Simulation summary

Task: estimate the PBE+D3(BJ) result for hafnium disulfide (Pa-3, #205).
Answer: theoretical density 6.625 g cm⁻³, average nearest-neighbor distance 2.554 Å, lattice parameter a 6.242 Å and shortest Hf nearest-neighbor distance 2.554 Å
Measurements on HfS2 (P-3m1) find a density of 6.03 g/cm³.

Task: estimate the DFT (PBE) result for SnSi2 (I4/mmm).
Answer: theoretical density 4.898 g cm⁻³, average nearest-neighbor distance 2.686 Å, lattice parameter a 3.366 Å, unit cell dimension c 10.47 Å and shortest Sn nearest-neighbor distance 3.025 Å

Q: What does DFT (PBEsol) give for La2FeTiO6 (lanthanum iron titanium oxide) (Fm-3m, #225)?
A: The theoretical density is 6.681 g cm⁻³, the average nearest-neighbor distance is 2.096 Å, the lattice parameter a is 7.801 Å and the mean Fe-site bond distance (CN = 6) is 1.977 Å.

Task: estimate the DFT (PBEsol) result for intermetallic Fe2CoPd2 (I4mm, #107).
Answer: theoretical density 10.12 g cm⁻³, average nearest-neighbor distance 2.477 Å, lattice parameter a 2.775 Å, unit cell dimension c 16.34 Å and mean Pd-site bond distance (CN = 12) 2.716 Å

Task: estimate the DFT (PBE) result for HfNbAlC (hafnium niobium aluminum carbide) (P-6m2, #187) (ordered, space group P-6m2, 0% unlike pairs).
Answer: theoretical density 8.219 g cm⁻³, average nearest-neighbor distance 2.398 Å, lattice parameter a 3.202 Å and unit cell dimension c 28.25 Å

Q: What does DFT (PBEsol) give for LiAgH2O2 (Pma2)?
A: The theoretical density is 4.470 g cm⁻³, the average nearest-neighbor distance is 1.332 Å, the lattice parameter a is 5.690 Å, the lattice parameter b is 6.687 Å, the unit cell dimension c is 2.906 Å and the mean Li-site bond distance (CN = 10) is 2.226 Å.

Task: estimate the DFT (PBEsol) result for Cd4SnGeSi2N8 (P1, #1).
Answer: theoretical density 6.461 g cm⁻³, average nearest-neighbor distance 1.911 Å, lattice parameter a 5.424 Å, lattice parameter b 5.588 Å, unit cell dimension c 6.862 Å and mean Cd-site bond distance (CN = 4) 2.265 Å

Task: estimate the DFT (PBE) result for MnS (R-3m).
Answer: theoretical density 4.278 g cm⁻³, average nearest-neighbor distance 2.565 Å, lattice parameter a 3.640 Å, unit cell dimension c 8.829 Å and mean S-site bond distance (CN = 6) 2.565 Å
Measurements on MnS (Fm-3m) find a density of 3990 kg/m³ (298 K).

Q: What does DFT (PBEsol) give for zinc-blende ZnS (+1.5% equibiaxial strain in (110))?
A: The theoretical density is 4.127 g cm⁻³, the average nearest-neighbor distance is 2.330 Å, the shortest S–X distance (X in the first shell) is 2.330 Å and the longest S–X distance (X = first-shell neighbor) is 2.341 Å.
In experiments on unstrained ZnS (sphalerite, F-43m), the density is 4.079 g/cm³.

Q: What does DFT (PBEsol) give for Hf2Ti2TaN5 (hafnium titanium tantalum nitride) (Imm2, #44)?
A: The theoretical density is 11.19 g cm⁻³, the average nearest-neighbor distance is 2.168 Å, the lattice parameter a is 3.092 Å, the lattice parameter b is 4.370 Å, the unit cell dimension c is 15.46 Å and the mean Ta-site bond distance (CN = 6) is 2.187 Å.

Q: What does DFT (PBE) give for Al2GeSiO7 (Cm, #8)?
A: The theoretical density is 3.734 g cm⁻³, the average nearest-neighbor distance is 1.714 Å, the lattice parameter a is 6.431 Å, the lattice parameter b is 7.890 Å, the unit cell dimension c is 4.969 Å and the lattice angle β of the conventional cell is 109.8 °.

Task: estimate the DFT (PBEsol) result for cubic Laves phase LuAl2 (Fd-3m, #227).
Answer: theoretical density 6.733 g cm⁻³, average nearest-neighbor distance 2.869 Å, lattice parameter a 7.673 Å and mean Lu-site bond distance (CN = 16) 3.216 Å
Experimentally, it has a density of 6.552 g/cm³ (X-ray density) and a = 7.742 Å (Cu2Mg type).

Task: estimate the DFT (PBEsol) result for Pr2CoTiO6 (Fm-3m).
Answer: theoretical density 7.341 g cm⁻³, average nearest-neighbor distance 2.045 Å, lattice parameter a 7.597 Å and mean Pr-site bond distance (CN = 12) 2.686 Å

Q: What does DFT (PBEsol) give for hcp Mg (P63/mmc)?
A: The theoretical density is 1.794 g cm⁻³, the average nearest-neighbor distance is 3.168 Å, the lattice parameter a is 3.168 Å, the unit cell dimension c is 5.177 Å and the mean Mg-site bond distance (CN = 12) is 3.169 Å.
As measured, Mg (P63/mmc) has a density of 1.745 g/cm³ (hcp, 293 K) and a = 3.202, c = 5.208 Å (hcp, powder, 300 K, energy-dispersive synchrotron XRD).

Q: What does DFT (PBEsol) give for MoNbCN (R3m)?
A: The theoretical density is 8.457 g cm⁻³, the average nearest-neighbor distance is 2.128 Å, the lattice parameter a is 3.106 Å, the unit cell dimension c is 15.15 Å and the mean Mo-site bond distance (CN = 6) is 2.211 Å.

Task: estimate the PBE+D3(BJ) result for Re4S5Se3 (Pm, #6).
Answer: theoretical density 8.708 g cm⁻³, average nearest-neighbor distance 2.420 Å, lattice parameter a 5.803 Å, lattice parameter b 3.062 Å, unit cell dimension c 12.26 Å and lattice angle β of the conventional cell 90.10 °